First-principles data

ScAu8Ag2 (space group C2/m)
functional: PBEsol
remark: without LO-TO splitting
highest optical phonon frequency at Γ: 231 cm^-1

tetragonal Hf4 Rh5 Sc1 (space group P4/mmm)
functional: PBEsol
remark: without LO-TO splitting
highest optical phonon frequency at Γ: 250 cm^-1

monoclinic S1 Se5 Sn6 (space group C2/m)
functional: PET-OMat-S (machine-learned potential)
remark: without LO-TO splitting
highest optical phonon frequency at Γ: 149 cm^-1

trigonal C1 Hf1 Nb1 Sn1 (space group P-3m1)
functional: MACE-MPA-0 (machine-learned potential)
remark: without LO-TO splitting
highest optical phonon frequency at Γ: 482 cm^-1

tetragonal N2 Y1 Zr1 (space group P4/mmm)
functional: PBEsol
remark: without LO-TO splitting
highest optical phonon frequency at Γ: 527 cm^-1

rhombohedral Al1 Co1 Ni1 Pt1 (space group R3m)
functional: EAM (force field)
remark: doubtful: it relaxed to a cell whose proportions differ from the given one's by over 8%; without LO-TO splitting
highest optical phonon frequency at Γ: 303 cm^-1

tetragonal Cl2 F2 Fr2 Hg1 (space group I4/mmm)
functional: PET-MAD-S 1.6 (machine-learned potential)
remark: without LO-TO splitting
highest optical phonon frequency at Γ: 215 cm^-1

hexagonal In1 Mg2 N1 (space group P6$_3$/mmc)
functional: PET-OMAD-S (machine-learned potential)
remark: without LO-TO splitting
highest optical phonon frequency at Γ: 487 cm^-1

hexagonal Al1 Cr1 N2 Ti4 (space group P-6m2)
functional: PBEsol
remark: without LO-TO splitting
highest optical phonon frequency at Γ: 599 cm^-1

Rh5Co (space group P-3m1)
functional: PET-OMat-S (machine-learned potential)
remark: without LO-TO splitting
highest optical phonon frequency at Γ: 249 cm^-1

hexagonal Ni4 Si2 Zr3 (space group P-62m)
functional: PET-OMat-S (machine-learned potential)
remark: without LO-TO splitting
highest optical phonon frequency at Γ: 374 cm^-1

monoclinic Ga2 Ge1 Sr2 (space group C2/m)
functional: PBEsol
remark: without LO-TO splitting
highest optical phonon frequency at Γ: 265 cm^-1

tetragonal Pd6 Si1 Zn1 (space group I4/mmm)
functional: PBEsol
remark: without LO-TO splitting
highest optical phonon frequency at Γ: 285 cm^-1

tetragonal Co1 Ir5 Rh4 (space group P4/mmm)
functional: PET-OMat-S (machine-learned potential)
remark: without LO-TO splitting
highest optical phonon frequency at Γ: 244 cm^-1

tetragonal Hf1 N5 Ti4 (space group I4/mmm)
functional: MACE-MPA-0 (machine-learned potential)
remark: without LO-TO splitting
highest optical phonon frequency at Γ: 564 cm^-1

monoclinic Hf2 N4 Sc3 (space group C2/m)
functional: PBEsol
remark: without LO-TO splitting
highest optical phonon frequency at Γ: 581 cm^-1

trigonal I1 Mg1 O6 Tl1 (space group P312)
functional: PBEsol
remark: without LO-TO splitting
highest optical phonon frequency at Γ: 663 cm^-1

tetragonal Ag3 Sc2 (space group I4/mmm)
functional: PBEsol
remark: without LO-TO splitting
highest optical phonon frequency at Γ: 232 cm^-1

monoclinic As5 Ga2 In3 (space group C2)
functional: PBEsol
remark: without LO-TO splitting
highest optical phonon frequency at Γ: 249 cm^-1
observed: In0.6Ga0.4As (alloy, F-43m): highest zone-centre phonon 255 cm⁻¹ (far-infrared reflectivity)

monoclinic Ba4 Br5 Sb1 (space group C2/m)
functional: PBEsol
remark: without LO-TO splitting
highest optical phonon frequency at Γ: 122 cm^-1

rhombohedral Al5 As1 P3 Sb1 (space group R3m)
functional: MACE-MPA-0 (machine-learned potential)
remark: without LO-TO splitting
highest optical phonon frequency at Γ: 440 cm^-1

WMnFeAl (space group F-43m)
functional: PBEsol
remark: without LO-TO splitting
highest optical phonon frequency at Γ: 360 cm^-1

In3Ga2Te5 (space group C2/m)
functional: PBEsol
remark: without LO-TO splitting
highest optical phonon frequency at Γ: 132 cm^-1

orthorhombic Ba2 Pt1 Si1 (space group Amm2)
functional: PET-OMat-S (machine-learned potential)
remark: without LO-TO splitting
highest optical phonon frequency at Γ: 311 cm^-1

tetragonal Ir1 La2 Pd1 (space group P4/mmm)
functional: PET-OMAD-S (machine-learned potential)
remark: without LO-TO splitting
highest optical phonon frequency at Γ: 140 cm^-1

RbLiTeCl6 (space group P312)
functional: PBEsol
remark: without LO-TO splitting
highest optical phonon frequency at Γ: 304 cm^-1

monoclinic Se3 V2 (space group C2/m)
functional: rVV10
remark: without LO-TO splitting
highest optical phonon frequency at Γ: 334 cm^-1

VAgAl2 (space group P4/mmm)
functional: PBEsol
remark: without LO-TO splitting
highest optical phonon frequency at Γ: 335 cm^-1

cubic Nb3 Ti1 (space group Fm-3m)
functional: MACE-MPA-0 (machine-learned potential)
remark: without LO-TO splitting
highest optical phonon frequency at Γ: 210 cm^-1

tetragonal Ba1 In3 Sr2 (space group P4/mmm)
functional: PBEsol
remark: without LO-TO splitting
highest optical phonon frequency at Γ: 113 cm^-1

cubic In1 Mg1 Rh1 Zr1 (space group F-43m)
functional: LDA+SOC
remark: without LO-TO splitting
highest optical phonon frequency at Γ: 300 cm^-1

orthorhombic Au2 Se4 Sn1 Sr1 (space group I222)
functional: PET-OMat-S (machine-learned potential)
remark: without LO-TO splitting
highest optical phonon frequency at Γ: 221 cm^-1